Computed values

hybrid DFT (HSE06) run on fluorite-type AuIn2(311) slab, film thickness 5.9 Å finished: calculated electronic band gap = 0.0 eV; vs experimental value: bulk AuIn2 (Fm-3m): band gap 0 eV (a metal, no gap)
DFT (r2SCAN) run on Pd3Se2 (Cmcm), (100) surface, 3.6 Å film finished: specific surface energy = 0.3 J/m^2
DFT (r2SCAN) run on Ba3SiO5 (I4/mcm, #140), rhodium on the silicon site, 1 out of 4 finished: substitution energy = 9.3 eV
evGW@r²SCAN run on Al2Ga2PAs2Sb (P1, #1) finished: calculated electronic band gap = 1.7 eV
DFT (r2SCAN) run on Mg2Cd2STe3 (Pm, #6), chlorine on the sulfur site, 1 out of 4 finished: substitution energy = 1.1 eV
DFT (PBEsol) run on Rh (R-3m), (0001) surface, 13.1 Å film finished: specific surface energy = 2.3 J/m^2
DFT (r2SCAN) run on SnWO5 (C2, #5), bismuth on the tin site, 1 out of 4 finished: total magnetization of the cell = 0.926 Bohr magnetons, largest single-site spin moment (m_max) = 0.225 Bohr magnetons
DFT (r2SCAN) run on Cu5AgSn2Sb2 (Pm, #6) finished: E_form = 0.1 eV/atom
DFT (r2SCAN) run on RbSO2H (C2/m, #12), nitrogen on the oxygen site (site 2 of 3), 1 out of 16 finished: substitution energy = 4.9 eV
hybrid DFT (HSE06) run on ordered Ti5Ge1.5Si1.5 (P-62m, #189), gallium on the silicon site, 1 out of 6 finished: DOS within ~0.4 eV of EF = 0.422 states/eV per atom
DD-r²SCANH run on Ga2B3P5 (Imm2, #44) finished: calculated widest gap in the density of states around EF = 0.907 eV, calculated energy gap between occupied and unoccupied states = 0.907 eV
DFT (PBEsol) run on ScZr2Zn3 (P4/mmm, #123) finished: lowest optical phonon frequency at Γ (imaginary shown as negative) = 93.04 cm⁻¹